Calculated properties

chalcopyrite cadmium germanium diarsenide, Zr incorporated on the Cd sublattice (ZrCd), 1 in 8 by DFT-HSE06 (remark: doubtful: the moment doesn't fit the electron count, so bands are partly filled on this k-mesh) → calculated width of the largest electronic gap close to E_F 0.449 eV, calculated gap between the highest occupied and lowest unoccupied levels 0.000 eV, total spin magnetic moment of the cell 1.75 Bohr magnetons, maximum site-projected spin moment 0.785 Bohr magnetons; vs measured: undoped CdGeAs2 (I-42d): band gap = 0.57 eV
Cl6K2SnSr (space group R3), neutral Sr-on-K antisite (SrK) (site 1 of 2), 30-atom cell by DFT-PBEsol → calculated width of the largest electronic gap close to E_F 2.240 eV, calculated gap between the highest occupied and lowest unoccupied levels 0.952 eV
BaGa4O7 (space group Pmn21), Ge incorporated on the Ga sublattice (GeGa) (site 1 of 2), 6.25% Ge by DFT-PBEsol → calculated width of the largest electronic gap close to E_F 2.547 eV, calculated gap between the highest occupied and lowest unoccupied levels 0.000 eV
ZrTiPt2Si2 (space group R3m), neutral Si vacancy (10-fold site), 24-atom cell by DFT-HSE06 → calculated width of the largest electronic gap close to E_F 0.514 eV, calculated gap between the highest occupied and lowest unoccupied levels 0.000 eV